Calculated properties

[MACE-MPA-0 (machine-learned potential)] CoRu (space group #63): energy of formation = 0.2 eV/atom
[WC] ZrTiSi4 (space group #22), (110)-oriented surface, 4.3 Å film: density of states within about 0.2 eV of the Fermi level = 0.414 states/eV per atom
[r2SCAN+D3(BJ)] Janus SnSSe (space group P3m1), sheet, 2 layers: computed band gap = 1.1 eV; vs expt.: SnSSe (alloy, P-3m1): band gap 1.59 eV (nanostructure, diffuse reflectance)
[DFT (PBEsol)] wurtzite GaN (space group #186), Pb(Ga) defect, 1 in 18: substitution energy = 4.2 eV
[EAM (force field)] Al3Ag (space group Pm-3m), (111) surface, 9.3 Å film: surface energy = 1.0 J/m2
[DFT (PBEsol)] alpha-Si3N4, neutral V(Si) defect (site 2 of 2), 28-atom cell: net spin moment of the cell = 4 μB
[PBE+D3] beta-LiPb (space group #221), neutral V(Li) defect, 32-atom cell: density of states within about 0.4 eV of the Fermi level = 0.366 states/eV per atom
[PBE+D3(BJ)] WReS4 (space group Cm), sheet, 1 layer: work function = 4.4 eV
[r2SCAN meta-GGA] TaWCN (space group #25), Se(C) defect, 1 in 8 (remark: doubtful: it includes the strain energy of another functional's geometry): substitution energy = 4.0 eV
[r2SCAN meta-GGA] HfZr3O8 (space group #121), N(O) defect (next to 1 Hf and 1 Zr), 1 in 16: computed widest gap near the Fermi level = 2.615 eV, computed gap between filled and empty levels = 0.906 eV
[r2SCAN+rVV10] Ag3Sb (space group #59), under +2% of biaxial strain in the (010) plane: density of states within about 0.4 eV of the Fermi level = 0.208 states/eV per atom
[DFT-LDA] Fe2SSe (space group #99), 2D sheet, 5 layers (remark: doubtful): density of states within about 0.2 eV of the Fermi level = 0.625 states/eV per atom
[optB86b-vdW] cubic BAs (space group F-43m), neutral As interstitial, 32-atom cell (remark: doubtful: the moment doesn't fit the electron count, so bands are partly filled on this k-mesh): net spin moment of the cell = 0.709 μB, largest spin moment on one atom = 0.098 μB
[r2SCAN meta-GGA] Al5PAs3Sb (space group #44) (remark: doubtful): mean electron mass = 0.37 m_e
[DFT-LDA] Cd2ZnSTe2 (space group #44), (010)-oriented surface, 8.6 Å film: mean distance to the nearest neighbour = 2.539 Å, distance between the film's outermost nuclei = 7.193 Å, shortest distance between two atoms = 2.343 Å
[DFT (PBEsol)] Nb5Se2S2 (space group #12), (001)-oriented surface, 13.8 Å film: mean distance to the nearest neighbour = 2.528 Å, distance between the film's outermost nuclei = 11.82 Å, shortest distance between two atoms = 2.434 Å